First-principles data

| formula | symmetry | case | method | remark | result | measured |
|---|---|---|---|---|---|---|
| Ti2Hf2Se5Te3 | Pm, no. 6 | sheet, layer number N = 1 | r2SCAN+D3(BJ) | - | work function 5.08 eV | - |
| intermetallic Ta2MnRu | P4/mmm, no. 123 | (110) surface plane, 4.3 Å thick | DFT-PBEsol | - | electronic DOS in a window of about ±0.2 eV centered on the Fermi energy 0.935 states/eV per atom; largest atomic spin magnetic moment 0.000 μB | - |
| intermetallic TiMoMn4 | F-43m, no. 216 | Ag_Ti defect, site fraction 1/4 | DFT-r2SCAN | - | electronic DOS in a window of about ±0.4 eV centered on the Fermi energy 1.232 states/eV per atom | - |
| InGaO3 | Cmc21 | - | DD-r2SCANH | - | median optical excitation energy 11.73 eV | - |
| ytterbium gold antimonide YbAuSb | P6_3mc, no. 186 | - | r2SCAN+D4+SOC | doubtful: the average over energy may be far from the value at the Fermi level itself, and can even change the other way | electronic DOS in a window of about ±0.2 eV centered on the Fermi energy 1.557 states/eV per atom | - |
| In7PAs4Sb2 | P1, no. 1 | - | DFT-HSE06 | - | theoretical occupied-unoccupied gap 0.100 eV | - |
| elpasolite CrNaRb2F6 | - | (110) surface plane, 5.9 Å thick | r2SCAN+rVV10 | - | E_vac − E_VBM 5.18 eV | - |
| Ti2Al2Hf2C5 | R-3m | - | r2SCAN+SOC | doubtful: the average over energy may be far from the value at the Fermi level itself, and can even change the other way | electronic DOS in a window of about ±0.4 eV centered on the Fermi energy 0.254 states/eV per atom | - |
| Rh2NiZn3 | P-3m1 | (10-10) surface, 10.8 Å film | BEEF-vdW | doubtful: it includes the strain energy of another functional's geometry | γ_surf 1.81 J/m2 | - |
| intermetallic YNi2Ga | P6_3/mmc, no. 194 | V_Ni⁰ defect, simulation box of 32 atoms | DFT-r2SCAN | - | average outward movement of the atoms coordinating the defect site -0.003 angstrom; displacement d_max of the most displaced host atom 0.142 angstrom | - |
| intermetallic Zr3Pd5 | P4/mmm, no. 123 | Zr_Pd⁰ defect (site 2 of 3), 32-site supercell, μ_Zr at the Zr-rich limit | DFT (LDA) | doubtful: it includes the strain energy of another functional's geometry | formation energy 0.62 eV | - |
| tantalum tungsten boride Ta2WB2 | P4/mbm, no. 127 | (100) surface plane, 18.2 Å thick | r2SCAN+SOC | - | work function 4.29 eV | - |
| intermetallic Nb4Ni | Fmmm, no. 69 | (010) surface plane, 8.6 Å thick | MACE-MPA-0 (machine-learned potential) | - | γ_surf 2.00 J/m2 | - |
| barium hafnium manganese oxide Ba3Hf2MnO9 | P-3m1, no. 164 | - | r2SCAN+rVV10 | - | theoretical width of the largest electronic gap close to EF 2.642 eV; theoretical occupied-unoccupied gap 2.642 eV | - |
| barium silver hafnium selenide BaAg2HfSe4 | I222, no. 23 | - | DFT-HSE06 | - | volume per atom 28.7 A^3/atom | - |
| Zn2CdSTe2 | Imm2, no. 44 | Cl_S defect, site fraction 1/5 | DFT-HSE06 | - | theoretical width of the largest electronic gap close to EF 1.646 eV; theoretical occupied-unoccupied gap 0.000 eV | - |
| intermetallic V3Ru2 | P4/mmm, no. 123 | (110) surface plane, 6.3 Å thick | DFT-r2SCAN | - | work function 4.71 eV | - |
| yttrium indium titanium sulfide Y3In3TiS8 | R-3m, no. 166 | Se_S defect (5-fold site), site fraction 1/16 | SOGGA11 | - | theoretical occupied-unoccupied gap 0.000 eV | - |
| diamond-cubic germanium | Fd-3m, no. 227 | Mo_Ge defect, site fraction 1/54 | DFT-PBEsol | - | electronic DOS in a window of about ±0.4 eV centered on the Fermi energy 0.108 states/eV per atom; degree of spin polarisation around EF -17.04 %; M_tot per cell 1.971 μB; largest atomic spin magnetic moment 1.285 μB | - |
| UAsTe | P4/nmm | (100) surface, 6.1 Å film | SCAN+rVV10 | - | largest atomic spin magnetic moment 2.650 μB | - |
| Ti2CoNi2Si4 | P3m1 | neutral Ni vacancy (next to 5 Si and 3 Ti), 36-atom cell, from the pure elements | DFT-PBEsol | - | formation energy 2.22 eV | - |
| CaNi4Ge6 | I-42m | - | DFT-r2SCAN | - | volume per atom 15.6 A^3/atom | - |
| Sc2S3 (scandium sesquisulfide) | Fddd, no. 70 | Au_Sc defect (site 1 of 2), site fraction 1/16 | OFR2 | - | theoretical width of the largest electronic gap close to EF 0.944 eV; theoretical occupied-unoccupied gap 0.944 eV | undoped Sc2S3 (Fddd): band gap = 2.53 eV (powder, diffuse reflection spectroscopy) |
| HgIn2PbI2Cl2 | Cm | - | DFT-r2SCAN | - | volume per atom 35.1 A^3/atom | - |